{"compound": "BeMgTe2", "space_group": "#122", "method": "DD-r2SCANH with spin-orbit coupling", "calculated bandgap [eV]": 3.0}
{"compound": "InTa2Se4", "space_group": "Imm2", "method": "r2SCAN+rVV10", "calculated bandgap [eV]": 0.0}
{"compound": "AuSm3O6", "space_group": "#2", "method": "DD-r2SCANH", "remark": "4f levels left out", "calculated bandgap [eV]": 4.1}
{"compound": "Gd2EuSe4", "space_group": "#122", "method": "HSE06 hybrid DFT", "calculated bandgap [eV]": 1.8}
{"compound": "GaScO3", "space_group": "#185", "method": "PBE0", "calculated bandgap [eV]": 5.7}
{"compound": "Ca2Si2As3P", "space_group": "C2", "method": "r2SCANh", "calculated bandgap [eV]": 1.9}
{"compound": "ThK2S3", "space_group": "#12", "method": "r2SCAN+rVV10", "calculated bandgap [eV]": 3.4}
{"compound": "CaAlSiO4F", "space_group": "C2/c", "method": "r2SCAN0", "calculated bandgap [eV]": 8.6}
{"compound": "cesium tellurate (Cs2TeO4)", "space_group": "#62", "method": "r2SCANh", "calculated bandgap [eV]": 4.8}
{"compound": "Ru13Mn3", "space_group": "#38", "method": "r2SCAN meta-GGA", "calculated bandgap [eV]": 0.0}
{"compound": "Ga4Ni4Y3", "space_group": "#217", "method": "r2SCAN meta-GGA", "calculated bandgap [eV]": 0.0}
{"compound": "μ-Co7Nb6", "method": "r2SCAN meta-GGA", "calculated bandgap [eV]": 0.0}
{"compound": "Pd2Au3In3", "space_group": "Pbam", "method": "r2SCAN+rVV10", "calculated bandgap [eV]": 0.0}
{"compound": "rhombohedral lanthanum tungsten nitride", "measured": "band gap 1.2 eV (powder)", "method": "HSE06 hybrid DFT", "calculated bandgap [eV]": 2.0}
{"compound": "ordered MgSnAs0.5P1.5", "space_group": "#5", "method": "DD-r2SCANH with spin-orbit coupling", "calculated bandgap [eV]": 2.1}
{"compound": "Y2TeS2", "space_group": "Immm", "method": "HSE06 hybrid DFT", "calculated bandgap [eV]": 2.6}